Ga2TiO5 (Pnma) by DD-r2SCANH with spin-orbit coupling → calculated bandgap energy 4.73 eV
Cu2InGaTe4 (I-4) by r2SCAN's bands fitted to HSE06's (with spin-orbit coupling) → HSE06 band gap of the underlying bands, including spin–orbit coupling 1.19 eV
Gd3GaO (Pm-3m) by r2SCAN → incompressibility 86 GPa
stannite-type Cu2ZnSiTe4 by r2SCAN+rVV10 → crystal density 5.80 g/cm³, atomisation energy per atom 3.30 eV atom⁻¹ [measured: density 5.77 g/cm³ (stannite, 300 K, X-ray)]
SmPdGa (Pnma) by r2SCAN → crystal density 8.91 g/cm³, E_hull (compound itself excluded from the hull) -32 meV atom⁻¹, DOS(EF) 0.56 per eV per atom
BaSm2O4 (Pnma) by r2SCAN (remark: 4f levels left out) → calculated bandgap energy 3.67 eV
CuCdGaS3 (Cm) by r2SCAN+rVV10 → crystal density 4.64 g/cm³, E_hull (compound itself excluded from the hull) 27 meV atom⁻¹, atomisation energy per atom 3.66 eV atom⁻¹
cristobalite-type boron phosphate (I-4) by r2SCAN → aa component of the lattice thermal conductivity tensor at 300 K (BTE with r2SCAN force constants) 55.01 W m-1 K-1, lattice thermal conductivity along the b axis at 300 K (BTE, r2SCAN) 55.01 W m-1 K-1, κL along c at 300 K (r2SCAN-BTE) 47.90 W m-1 K-1, mean free path above which phonons carry half of the heat at 300 K (Boltzmann transport, r²SCAN) 49.9 nm, isotropic average of the lattice thermal conductivity tensor at 300 K without isotopic disorder (phonon Boltzmann equation, r2SCAN meta-GGA) 52.89 W m-1 K-1, r2SCAN BTE 4ph share of heat-carrying phonon scattering at T = 300 K 8.5 %
monoclinic WO3 (P21/c), temperature: 300 by HSE06 → lattice thermal conductivity along the c axis at 300 K (BTE, HSE06) 7.68 W m-1 K-1
chalcopyrite copper indium telluride by r2SCAN → volume 30.3 Å³/atom [measured: volume 29.33 Å³/atom (diffraction)]
Ca3V10O25 (P1) by r2SCAN+U → crystal density 3.56 g/cm³, E_hull (compound itself excluded from the hull) 56 meV atom⁻¹
SnTe3 (101) (P21/m) by r2SCAN+rVV10 → E_surf 0.28 J m⁻²
In2Mo3O12 (Pbcn) by r2SCANh, of the electrons alone, at long wavelengths → n_max − n_min 0.024, index of refraction (n) 1.694
aluminum monoselenide (P63/mmc), temperature: 600, bands: hse06, carriers: holes, doping: 19 by strained cells' levels (r2SCAN, without spin-orbit coupling) → DP constant for holes 3.9 eV
GaAl4Sb5 (R3m) by HSE06 → E_form -0.28 eV atom⁻¹
CuAlSeS (Cc) by DD-RSH-CAM with spin-orbit coupling → calculated DD-RSH-CAM Eg(min. direct) − Eg(fundamental) 0.00 eV